DFT results

## AlCuNiSc (space group F-43m)
DFT-PBEsol results
elastic constant C<sub>44</sub>: 66.39 GPa
ν (Hill average): 0.320
aggregate compressional wave velocity V<sub>P</sub>: 5.916 km/s
polycrystalline shear wave velocity: 3.047 km/s
Debye temperature from elastic constants: 422.5 K

## Mn<sub>2</sub>Sn<sub>2</sub>Sr (space group I4/mmm)
DFT (r2SCAN) results
lowest zone-center optical phonon frequency (negative if imaginary): 36.11 1/cm

## CaO<sub>6</sub>PtW (space group P312)
DFT-PBEsol results
E<sub>form</sub>: -1.92 eV/atom

## Ag<sub>5</sub>AuZn<sub>4</sub> (space group C2)
optB88-vdW results
remark: doubtful: it includes the strain energy of another functional's geometry
enthalpy of mixing ΔH<sub>mix</sub> from the Immm end members Au<sub>3</sub>Zn<sub>2</sub> and Ag<sub>3</sub>Zn<sub>2</sub>: -8.883 meV/atom

## AgLuSe<sub>3</sub>Sr (space group Cmcm)
MACE-MPA-0 (machine-learned potential) results
K<sub>0</sub>: 44 GPa

## Hf<sub>3</sub>Ir<sub>2</sub>TaTi<sub>6</sub> (space group R3m)
MACE-MPA-0 (machine-learned potential) results
G<sub>H</sub>: 60.89 GPa
VRH Young's modulus: 160.7 GPa
highest Γ-point phonon frequency of the simulation cell: 235.0 1/cm
enthalpy of mixing ΔH<sub>mix</sub> from the R-3m end members Ta<sub>2</sub>Ti<sub>3</sub>Ir and Hf<sub>2</sub>Ti<sub>3</sub>Ir: -3.187 meV/atom
ν (Hill average): 0.319
aggregate compressional wave velocity V<sub>P</sub>: 4.606 km/s

## Cd2Zn3O5 (space group Cm)
DFT-PBEsol results
cell volume per atom: 13.3 A^3/atom

## AsNbS (space group Immm), -3% uniaxial deformation along [001]
DFT-PBEsol results
computed band-gap energy: 0.00 eV

## bcc Mo, +1.6% (110) biaxial strain, out-of-plane dimension fixed
DFT-PBEsol results
electron-phonon coupling constant λ: 0.447
electronic mean free path ℓ at room temperature: 11.78 nm
experimental value: unstrained Mo (Im-3m): electron–phonon coupling constant 0.41 (by McMillan's formula, inverted McMillan formula from Tc and the Debye temperature)

## Pt3Si2 (space group R-3m)
DFT (r2SCAN) results
remark: without LO-TO splitting
highest Γ-point phonon frequency: 449 1/cm

## Na2TlNbO4 (space group I-42m), -1% biaxial strain in the (001) plane
GAM results
lowest zone-center optical phonon frequency (negative if imaginary): 51.18 1/cm
mean high-frequency relative permittivity: 3.537
directionally averaged long-wavelength refractive index: 1.881
birefringence (n<sub>e</sub> − n<sub>o</sub>): -0.091

## GePdRhZn (space group P4mm)
r²SCAN+D3(BJ)-ATM results
E<sub>form</sub>: -0.42 eV/atom

## antifluorite Li<sub>2</sub>O
DFT (LDA) results
remark: without LO-TO splitting
highest Γ-point phonon frequency: 561 1/cm
experimental value: highest zone-centre phonon 520 cm⁻¹ (antifluorite, powder, Raman spectroscopy)

## Al<sub>3</sub>Bi<sub>2</sub>P (space group P3m1)
DFT-PBEsol results
elastic constant C<sub>33</sub>: 104.7 GPa
elastic constant C<sub>44</sub>: 22.99 GPa
ν (Hill average): 0.287
aggregate compressional wave velocity V<sub>P</sub>: 4.044 km/s
polycrystalline shear wave velocity: 2.209 km/s
Debye temperature from elastic constants: 242.3 K

## LaNRh<sub>2</sub>Si<sub>2</sub> (space group I4/mmm), (100) in-plane biaxial strain of +3%
hybrid DFT (HSE06) results
remark: without LO-TO splitting
highest Γ-point phonon frequency: 879 1/cm

## K2CaZn2Te4 (space group C2/m), on the lattice of K2CaCd2Te4
hybrid DFT (HSE06) results
computed smallest direct gap: 2.152 eV

## Li2CuAsS4 (space group I-42m)
DFT-PBEsol results
lowest zone-center optical phonon frequency (negative if imaginary): 91.68 1/cm

## Sb<sub>2</sub>Sc<sub>3</sub>Se (space group Immm)
HSEsol results
average DOS within approximately ±0.2 eV of the Fermi level: 0.280 states/eV per atom

## Al<sub>5</sub>Ge (space group Cmmm)
r²SCAN+D3(BJ) results
E<sub>form</sub>: 0.10 eV/atom

## MgZnSe2 (space group P-4m2)
SOGGA results
cell volume per atom: 24.0 A^3/atom

## Pb<sub>3</sub>S<sub>3</sub>Se<sub>2</sub>Sn<sub>2</sub> (space group R3m)
DFT (r2SCAN) results
remark: doubtful: the gap is so narrow that the bands may be inverted
conduction-band effective mass: 0.11 mₑ

## ordered Hg<sub>0.2</sub>Zn<sub>0.8</sub>S<sub>0.2</sub>Te<sub>0.8</sub> (space group R3m), +1% uniaxial deformation along [1-100]
r²SCAN+D3(BJ) results
cell volume per atom: 27.6 A^3/atom

## Ag<sub>2</sub>AuNi (space group R3m)
hybrid DFT (HSE06) results
remark: doubtful
cell volume per atom: 16.3 A^3/atom

## BiLi<sub>2</sub>NbO<sub>6</sub> (space group R-3)
hybrid DFT (HSE06) results
length of lattice vector a: 5.190 Å
unit-cell edge length c: 14.18 Å
ρ: 6.202 g/cm3
mean nearest-neighbour distance: 1.967 Å

## MgNiPdSc (space group F-43m)
PET-OMat-S (machine-learned potential) results
aggregate compressional wave velocity V<sub>P</sub>: 4.884 km/s
polycrystalline shear wave velocity: 2.285 km/s
Debye temperature from elastic constants: 303.0 K

## Cu<sub>3</sub>InMg<sub>4</sub> (space group P4/mmm)
hybrid DFT (HSE06) results
average DOS within approximately ±0.2 eV of the Fermi level: 0.272 states/eV per atom

## ordered PtGeTe<sub>0.5</sub>S<sub>0.5</sub> (space group P2<sub>1</sub>)
DFT-PBEsol results
E<sub>form</sub>: -0.51 eV/atom

## CaO<sub>3</sub>Pd (space group P6<sub>3</sub>22)
DFT (r2SCAN) results
remark: doubtful
conduction-band effective mass: 2.13 mₑ

## InLiTe<sub>2</sub> (space group P-3m1)
hybrid DFT (HSE06) results
remark: without LO-TO splitting
highest Γ-point phonon frequency: 241 1/cm

## ordered Hg<sub>0.2</sub>Zn<sub>0.8</sub>S<sub>0.4</sub>Te<sub>0.6</sub> (space group R3m)
DFT (r2SCAN) results
cell volume per atom: 26.1 A^3/atom

## ordered In<sub>0.8</sub>Al<sub>0.2</sub>P<sub>0.8</sub>As<sub>0.2</sub> (space group Imm2)
SevenNet-l3i5 (machine-learned potential) results
cell volume per atom: 25.8 A^3/atom

## ordered Cs<sub>0.5</sub>K<sub>0.5</sub>CdAs<sub>0.25</sub>P<sub>0.75</sub> (space group Cm)
hybrid DFT (HSE06) results
minimum distance from Cd to its nearest neighbors: 2.522 Å
maximum distance from Cd to its first-shell neighbors: 2.625 Å